Calculated properties

formula, symmetry, case, theory, calculated energy gap [eV], experiment
Al2S3, R-3c, -, GGA-PBEsol, 2.39, Al2S3 (P61): band gap 4.1 eV
anatase HfO2, I41/amd, -, GGA-PBE, 4.44, HfO2 (phase not stated): band gap 5.6 eV
RuNi2Ge, Fm-3m, -, SCAN, 0.00, -
tetragonal PbTiO3, P4mm, -, HSE, 3.25, -
Pt7Si4, Imm2, at 4 GPa, GGA-PBEsol, 0.00, -
NiPS3, C2/m, "+1.5% biaxial strain in the (001) plane, other dimensions held", r²SCAN0, 4.07, "NiPS3 (C2/m): optical gap 1.8 eV (roughly, the onset of absorption above weak d–d peaks, between 10 and 400 K, by spectroscopic ellipsometry, on a single crystal)"
SnGeO4, Cmmm, -, GW (G0W0 from PBE), 2.66, -
InBr, Cmcm, on the lattice of InI, GW (G0W0 from PBE), 2.24, "InBr (Cmcm): band gap 2.13 eV (an indirect exciton gap, at 2 K, by wavelength-modulated absorption, on a single crystal)"
InGaN2, P3m1, -, HSE, 1.43, "In0.5Ga0.5N (alloy, wurtzite, P63mc): band gap 1.75 eV (film, 295 K, optical absorption)"
Ge4SSe2Te, Pm, +3.38% shear strain between [100] and [010], GW (G0W0 from PBE), 0.79, -
LaLuO3, P3m1, +1.5% biaxial strain in the (0001) plane, HSE06@PBE, 5.97, "LaLuO3 (Pnma): optical gap 5.6 eV (at an unstated temperature, on a single crystal)"
Mn2NiCuSb2, R3m, -, GGA-PBEsol, 0.00, -
NbN, Fm-3m, at 4 GPa, WC, 0.00, "NbN (Fm-3m) at ambient pressure: band gap 0 eV (a metal, no gap)"
CdZn3Te4, P3m1, -1.2% biaxial strain in the (0001) plane, LDA, 0.74, -
Sc2GaAlO6, Cm, on the lattice of In2GaAlO6, r²SCAN, 3.42, -
cubic SrTiO3, Pm-3m, -4.5% biaxial strain in the (111) plane, HSE, 3.23, unstrained SrTiO3 (Pm-3m): band gap 3.2 eV (bulk)
As3Ga3N4Sb2, P3m1, on the lattice of In3Ga3N4Sb2, LDA, 0.00, -
layered LiCoO2, R-3m, -, GW (G0W0 from PBE), 1.94, -
Al2SeS, P-6m2, -, GW (G0W0 from PBE), 2.21, -
K4ZnAsP, R3m, -1.5% uniaxial strain along [11-20], PBE0@PBE, 2.13, -
In3P2As, Pmm2, "+2% biaxial strain in the (001) plane, other dimensions held", PBE0, 1.36, -
Ti2Pt2SSe7, P3m1, +1.8% shear strain between [1-100] and [11-20], PW91, 0.00, -
VMo2TaC4, R3m, -, revPBE, 0.00, -
PbZnSSe, P3m1, -1.5% uniaxial strain along [1-100], PBE+D3(BJ), 0.29, -
B1 PbTe, -, -, GW (G0W0 from PBE), 1.03, "band gap 0.29 eV (powder, diffuse reflectance)"
cubic Cs2ZrI6, -, +1.6% biaxial strain in the (001) plane, PBE0@PBE, 3.66, -
rock salt BN, -, -, GW (G0W0 from PBE), 1.47, BN (phase not stated): band gap 6.0 eV (indirect)
GeSiO4, C2, -, HSE06@PBE, 6.06, -
NbF5, I4/m, on the lattice of BiF5, LDA, 4.39, -
GaAlN2, P3m1, +3% biaxial strain in the (0001) plane, r²SCAN, 2.75, -
MgSnAs2, R3m, -3% uniaxial strain along [0001], GGA-PBE, 0.00, -
CoAl, R-3m, -1% biaxial strain in the (0001) plane, GGA-PBE, 0.00, "unstrained CoAl (Pm-3m): band gap 0 eV (metallic, no gap)"